Calculated properties

Crystal; Symmetry; Theory; Mean atomic volume [Å^3/atom]; observed
monoclinic Si2TeS; #11; r2SCAN; 24; -
Ta3MoS8; Cm; r2SCAN+rVV10; 19; -
triclinic Ca4MgZn(AsO4)4·4H2O; #2; r2SCAN; 10; -
CaAl12O19; P63mc; r2SCAN; 9; -
orthorhombic CaRuO4; #60; r2SCAN; 13; -
orthorhombic Sc4BSe3; #65; r2SCAN; 19; -
Cu6TaNbTe8; P-4m2; r2SCAN+rVV10; 26; -
tetragonal CaNdAlO4; #107; r2SCAN; 12; -
Ca3Ir4Si4; I-43m; r2SCAN; 19; volume = 18.55 Å³/atom (diffraction)
monoclinic Cu2ZnSiTe2S2; #5; r2SCAN+rVV10; 22; -
SrZnFe(PO4)2; P-1; r2SCAN+U; 12; -
triclinic Sr5Cr2N7; #2; r2SCAN; 16; -